Calculated properties

Q: What does DFT (PBE) give for NiFe (space group P4/nmm) (-1% biaxial strain in the (110) plane)?
A: The unit-cell edge length a is 2.503 Å, the c-axis length is 7.200 Å, the ρ<sub>calc</sub> is 8.435 g/cm³, the average nearest-neighbor distance is 2.484 Å, the longest center-to-vertex distance in the Fe coordination polyhedron is 2.609 Å and the lattice strain perpendicular to the (110) planes is 1.559 %.
When unstrained NiFe (tetrataenite, P4/mmm) is measured, the density is 8.275 g/cm³ (calculated from cell).

Q: What does DFT (PBE) give for Nb<sub>2</sub>ScKO<sub>6</sub> (space group #123)?
A: The D(E) averaged from about 0.2 eV below to about 0.2 eV above E<sub>F</sub> is 0.512 states/eV per atom.

Q: What does revPBE give for Ga3AlO6 (space group R-3) (remark: doubtful: it includes the strain energy of another functional's geometry)?
A: The total-energy difference E − E(ordered R3) is 2.263 meV per atom.

Q: What does TPSS give for CdPbS<sub>2</sub> (space group #166)?
A: The volume per atom is 23.5 Å3/atom.

Task: estimate the PET-OMAD-S (machine-learned potential) result for NbTaP<sub>2</sub> (space group #8).
Answer: E<sub>f</sub> -1.07 eV atom⁻¹

Task: estimate the CHGNet 0.3.0 (machine-learned potential) result for PtCeSi<sub>2</sub> (space group #63) (+0.5% biaxial strain in the (100) plane).
Answer: volume per atom 18.7 Å3/atom
As measured, unstrained PtCeSi2 (Cmcm) has a volume of 18.99 Å³/atom (diffraction).

Q: What does r2SCAN meta-GGA give for Sn<sub>3</sub>Cu<sub>12</sub>Sb (space group #25) (+0.75% biaxial strain in the (001) plane)?
A: The unit-cell edge length a is 5.494 Å, the b lattice parameter is 8.583 Å, the c-axis length is 4.823 Å, the ρ<sub>calc</sub> is 9.058 g/cm³, the average nearest-neighbor distance is 2.617 Å and the distance from copper to the closest atom in its first coordination shell is 2.580 Å.

Q: What does DFT (PBEsol) give for hcp columbium?
A: The D(E) averaged from about 0.2 eV below to about 0.2 eV above E<sub>F</sub> is 1.349 states/eV per atom and the average electron speed at the Fermi level is 4.862 10⁵ m/s.

Q: What does DFT (PBEsol) give for TiTa<sub>2</sub>C<sub>3</sub> (space group #164) (-1.5% uniaxial strain along [0001])?
A: The volume per atom is 10.6 Å3/atom.

Task: estimate the MACE-MPA-0 (machine-learned potential) result for TiRuHf<sub>2</sub>O<sub>8</sub> (space group #21) (remark: without LO-TO splitting).
Answer: highest Γ-point phonon frequency 741 cm⁻¹

Task: estimate the DFT (PBEsol) result for a 2D form of Mo<sub>2</sub>WS<sub>4</sub>TeSe (-3% biaxial strain in its plane) (remark: doubtful).
Answer: ionization energy 4.91 eV

Task: estimate the LDA (VWN) result for SnAu<sub>2</sub>In (space group #216).
Answer: D(E) averaged from about 0.2 eV below to about 0.2 eV above E<sub>F</sub> 0.480 states/eV per atom and average electron speed at the Fermi level 11.17 10⁵ m/s